ScNi2Al (P63/mmc) was studied in MACE-MPA-0 (machine-learned potential) (remark: without LO-TO splitting), where its top zone-centre optical mode equals 341 cm-1.
Cd5S4Te (I-4) was studied in DFT-r2SCAN (remark: without LO-TO splitting), where its top zone-centre optical mode equals 283 cm-1.
In2SnBi2 (C2/m) (+1% biaxial (100) strain at constant perpendicular cell length) was studied in PET-MAD-S 1.6 (machine-learned potential) (remark: doubtful: it relaxed to a cell whose proportions differ from the given one's by over 8%; without LO-TO splitting), where its top zone-centre optical mode equals 137 cm-1.
Within HSE06+D3(BJ), ZrS2 (R-3m) (remark: without LO-TO splitting) is found to have a top zone-centre optical mode of 339 cm-1. In experiments on ZrS2 (1T trigonal, P-3m1), the highest zone-centre phonon is 334 cm⁻¹ (300 K, micro-Raman spectroscopy).
FrCsAgInCl6 (F-43m) was studied in DFT-PBEsol (remark: without LO-TO splitting), where its top zone-centre optical mode equals 272 cm-1.
Within SevenNet-0 (machine-learned potential), CdPb3S3Se (R3m) (using the CdHg3S3Se cell parameters) (remark: doubtful: a control may not isolate what it is meant to, or may not be quite as described; without LO-TO splitting) is found to have a top zone-centre optical mode of 270 cm-1.
ordered Hg0.75Zn0.25Se (I-42m) was studied in SevenNet-0 (machine-learned potential) (remark: without LO-TO splitting), where its top zone-centre optical mode equals 174 cm-1.
CaGeTe2 (R-3m) was studied in DFT-r2SCAN (remark: without LO-TO splitting), where its top zone-centre optical mode equals 194 cm-1.
Mn2Fe3 (C2/m) was studied in DFT-PBEsol (remark: without LO-TO splitting), where its top zone-centre optical mode equals 308 cm-1.
HgAlPSe (R3m) was studied in DFT-PBEsol (remark: without LO-TO splitting), where its top zone-centre optical mode equals 406 cm-1.
Within r2SCAN+D3(BJ), CsRb2MgBr5 (Immm) (-0.75% biaxial strain in the (100) plane) (remark: without LO-TO splitting) is found to have a top zone-centre optical mode of 237 cm-1.
LaY4Cu (P4/mmm) was studied in DFT-PBEsol (remark: without LO-TO splitting), where its top zone-centre optical mode equals 138 cm-1.
AgInI4 (I-4) (at 3 GPa) was studied in PBEsol+D3(BJ) (remark: without LO-TO splitting), where its top zone-centre optical mode equals 195 cm-1.
SrRh2As2 (I4/mmm) (+3.6% uniaxial strain along [001]) was studied in rev-vdW-DF2 (remark: without LO-TO splitting), where its top zone-centre optical mode equals 244 cm-1.
Within DFT-r2SCAN, NaLiAu2F8 (C2/m) (+3.6% (001) biaxial strain) (remark: without LO-TO splitting) is found to have a top zone-centre optical mode of 595 cm-1.
ordered Sn0.3Si0.7 (I-4m2) (-1.5% (001) biaxial strain) was studied in SevenNet-0 (machine-learned potential) (remark: doubtful: it relaxed to a cell whose proportions differ from the given one's by over 8%; without LO-TO splitting), where its top zone-centre optical mode equals 435 cm-1.
Mg3Y2La (P4/mmm) (using the Mg3Y2Sc cell parameters) was studied in MACE-MPA-0 (machine-learned potential) (remark: without LO-TO splitting), where its top zone-centre optical mode equals 235 cm-1.
Hg4BeSe4Te (Imm2) was studied in DFT-r2SCAN (remark: without LO-TO splitting), where its top zone-centre optical mode equals 435 cm-1.
Within DFT-r2SCAN, Pb6CdSTe6 (R3m) (-0.75% biaxial strain in the (0001) plane) (remark: without LO-TO splitting) is found to have a top zone-centre optical mode of 191 cm-1.
Co3Si (Pm-3m) was studied in AM05 (remark: without LO-TO splitting), where its top zone-centre optical mode equals 358 cm-1.
Within PET-OMAD-S (machine-learned potential), ZrGaCd2 (I4/mmm) (remark: without LO-TO splitting) is found to have a top zone-centre optical mode of 200 cm-1.
CaNiPN (P4/nmm) was studied in DFT-HSE06 (remark: without LO-TO splitting), where its top zone-centre optical mode equals 1015 cm-1.
Within DFT-PBEsol, ZrAl3-type Pd3In (I4/mmm) (+2% axial strain in the [001] direction) (remark: without LO-TO splitting) is found to have a top zone-centre optical mode of 205 cm-1.
Y2AsPSe8 (C2) was studied in rVV10 (remark: without LO-TO splitting), where its top zone-centre optical mode equals 402 cm-1.